DFT results

Crystal; Space group; System; Functional; Result; experiment
AlO3Y; R-3c; +1.2% biaxial strain parallel to (0001); HSE; "lattice parameter along the a axis 5.316 Å; unit-cell parameter c 12.55 Å; density ρ 5.317 g/cm³; mean NN distance 1.971 Å; distance from aluminum to the closest atom in its first coordination shell 1.902 Å; maximum first-shell bond length around aluminum 1.902 Å"; unstrained AlO3Y (perovskite, Pnma): density 5.35 g/cm³ (from unit-cell volume)
γ-CsI3Pb; Pnma; +1% biaxial strain parallel to (001); HSE; "lattice parameter along the a axis 10.91 Å; lattice constant b 4.910 Å; unit-cell parameter c 17.95 Å; density ρ 4.983 g/cm³; mean NN distance 3.347 Å; distance from cesium to the closest atom in its first coordination shell 3.983 Å"; CsI3Pb (Pnma): a = 10.434, b = 4.79, c = 17.761 Å (293 K, diffraction, on the paper's own axes)
Se2Te5Zn7; R3m; -; r²SCAN; "lattice parameter along the a axis 4.239 Å; unit-cell parameter c 72.55 Å; density ρ 5.532 g/cm³; mean NN distance 2.562 Å"; -
Mg3ZnO4; P-43m; -; r²SCAN; "lattice parameter along the a axis 4.555 Å; density ρ 3.554 g/cm³; mean NN distance 1.970 Å"; -